compound, space group, system, functional, remark, result, measured
AgTlSe2, R-3m, -, DFT-HSE06, -, volume 23.3 Å³/atom, AgTlSe2 (P-31m): volume = 28.01 Å³/atom (diffraction)
CdFe2SiP, "I4mm, No. 107", -, DFT-PBEsol, without LO-TO splitting, top optical phonon 490 cm-1, -
HfPbSe3Te, "P3m1, No. 156", +2.4% biaxial strain parallel to (0001), rVV10, without LO-TO splitting, top optical phonon 173 cm-1, -
In7N2P4As, "R3m, No. 160", -, PET-MAD-S 1.6 (machine-learned potential), -, lowest optical phonon at the zone centre (negative if imaginary) 28.96 cm⁻¹, -
Zr3CoZn2, "P4/mmm, No. 123", -, DFT (LDA), not the ground state; doubtful, calculated band gap 0.00 eV, -
SiGe, "Imm2, No. 44", -2.4% biaxial strain parallel to (001), DFT-r2SCAN, -, volume 21.8 Å³/atom, -
SrMgAu2Si2, "P-3m1, No. 164", lattice fixed to that of SrMgCu2Si2, HSEsol, -, lowest optical phonon at the zone centre (negative if imaginary) 76.29 cm⁻¹, -
silver gallate (AgGaO2), "I-42d, No. 122", -, PET-OMAD-S (machine-learned potential), -, volume 13.4 Å³/atom, "AgGaO2 (Pna21): volume = 13.59 Å³/atom (293 K, diffraction)"